Calculated properties

Calculations on YAu2Sn (space group No. 225) with DFT (r2SCAN) yield a density of 11.65 g/cm3, a cohesive energy per atom of 4.26 eV/atom and a D(EF) of 0.31 per eV per atom.

With an optimally tuned hybrid (PBE-based, with a spin-orbit correction), we obtain for tetragonal CsPb2Br5 a calculated difference between the minimum direct gap and the fundamental gap with the optimally tuned hybrid functional of 0.22 eV.

With r2SCAN0, we obtain for Fr2NaLaCl6 (space group No. 146) a net magnetization of 0.00 μB/atom.

With DFT (r2SCAN), we obtain for ZrNi5 (space group P6/mmm) a net magnetization of 0.26 μB/atom.

With DFT (PBE), we obtain for LaNi4B4 (space group No. 86) a formation energy per atom of -0.39 eV/atom.

Calculations on AlMoO(PO4)2 (space group P4/ncc) with r2SCAN+U yield a B0 of 33 GPa.

With DFT (r2SCAN), we obtain for BaMg(SO4)2 (space group No. 164) a density of 3.47 g/cm3, an E_compound − E_competing phases of 5 meV per atom and a cohesive energy per atom of 4.95 eV/atom.

Calculations on RbNbO3 (space group No. 99) with a learned potential, harmonic, on a structure that the potential relaxed and DFT didn't yield a wavenumber of the lowest-lying q = 0 optical phonon computed with an ML potential (negative for an unstable mode) of -186 1/cm, a maximum phonon frequency at Γ from a machine-learned interatomic potential (no NAC) of 677 1/cm, a phonon ω_min over cell-doubling q (ML potential, < 0 if imaginary) of -175 1/cm, a most negative phonon frequency (MLIP, 0 if no imaginary modes) of -186 1/cm and a maximum phonon frequency (machine-learning potential) of 885 1/cm.

Calculations on LaAuSn (space group P63mc) with r2SCAN+rVV10 yield a net magnetization of 0.00 μB/atom.

Calculations on BaTaO3 (space group No. 221) with DFT (r2SCAN) yield a formation energy per atom of -3.14 eV/atom.

Calculations on Ni3CuBe2Si2 (space group No. 115) with DFT (r2SCAN) yield a net magnetization of 0.00 μB/atom.

With DFT (r2SCAN), we obtain for Fe2Co6H (space group No. 139) a largest atom-resolved magnetic moment of 3.08 Bohr magnetons, a μ_0M_s of 2.15 T, an unsigned degree of spin polarisation at EF of 63 % and a magnetic energy difference ΔE = E_other − EFM (lowest-energy other order) of 153 meV per magnetic atom.

With r2SCAN+U, we obtain for BiCoAsO6 (space group No. 1) a calculated band gap of 1.20 eV.

With DFT (r2SCAN), we obtain for NaBC3 (space group No. 65) a density of 2.24 g/cm3, an E_compound − E_competing phases of 35 meV per atom, a cohesive energy per atom of 6.13 eV/atom and a D(EF) of 0.01 per eV per atom.

Calculations on FeAl2O4 (space group No. 141) with r2SCAN+rVV10 yield a formation energy per atom of -2.77 eV/atom. When FeAl2O4 (Fd-3m) is measured, the formation enthalpy is -2.91 eV/atom (298 K).

With DFT (r2SCAN), we obtain for LiZn4N3 (space group No. 44) a cell volume per atom of 11.0 Å3/atom.

With hybrid DFT (HSE06), we obtain for zircon-type ThSiO4 a cell volume per atom of 13.4 Å3/atom. As measured, ThSiO4 (I41/amd) has a volume of 13.43 Å³/atom (diffraction).

With DFT (r2SCAN), we obtain for NaCuVS3 (space group No. 62) a calculated lowest direct bandgap of 0.72 eV.

With DFT (r2SCAN), we obtain for Ti2NiZnC2 (space group No. 99) a density of 6.06 g/cm3, an E_compound − E_competing phases of 148 meV per atom, a cohesive energy per atom of 5.71 eV/atom and a D(EF) of 0.38 per eV per atom.

With DFT (PBE), we obtain for Hf5Ni8Ga3 (space group No. 221) a calculated band gap of 0.00 eV.

With DFT (r2SCAN), we obtain for diamond cubic Si (space group Fd-3m) a density of 2.31 g/cm3, an E_compound − E_competing phases of 0 meV per atom and a cohesive energy per atom of 4.67 eV/atom. Experiment gives Si (Fd-3m) a density of 2.33 g/cm³ (diamond type) and a cohesive energy of 4.66 eV per atom (diamond, 0 K).

Calculations on PaO2 (space group Fm-3m) with DFT (r2SCAN) yield a B0 of 220 GPa.

Calculations on Na3Bi3V2O10 (space group Amm2) with r2SCAN+U yield a density of 5.35 g/cm3 and an E_compound − E_competing phases of 120 meV per atom.

With PET-OMat corrected by r2SCAN, by classical dynamics at 300 K, we obtain for TmCuW2O8 (space group No. 2) (temperature: 1200) an αL(300 K) from MD with a DFT-corrected MLIP of 2.5 ppm/°C.

Calculations on CoMnSe2 (space group No. 160) with r2SCAN+rVV10 yield a largest atom-resolved magnetic moment of 4.15 Bohr magnetons, a μ_0M_s of 0.00 T and a magnetic energy difference ΔE = E_other − EFM (lowest-energy other order) of -199 meV per magnetic atom.

Calculations on Ti2InB2 (space group No. 194) with DFT (r2SCAN) yield a cell volume per atom of 12.9 Å3/atom.

With DFT (PBE), we obtain for SmPtSi (space group No. 194) (remark: 4f moments left out) a net magnetization of 0.00 μB/atom.

With an optimally tuned hybrid (PBE-based), we obtain for NaNbO2F2 (space group No. 14) a tuned short-range exact-exchange admixture of 23.1 % and a quadratic spread of the Wannier function used to tune the functional of 1.12 Å².

Calculations on MoCl3 (space group No. 70) (transition: Néel) with r2SCAN+U+rVV10 fit to orders, Monte Carlo yield a T_N (fit to magnetic configurations) of 58 K.

Calculations on MgZrNb2N4 (space group No. 58) with DFT (r2SCAN) yield a formation energy per atom of -1.56 eV/atom.

With DFT (r2SCAN), we obtain for HfIr3 (space group No. 194) a B0 of 298 GPa. In experiments on HfIr3 (Pm-3m), the bulk modulus is 279 GPa (powder, high-pressure X-ray diffraction).

Calculations on K2BeAs2 (space group C2/c) with HSEsol yield a calculated band gap of 1.74 eV.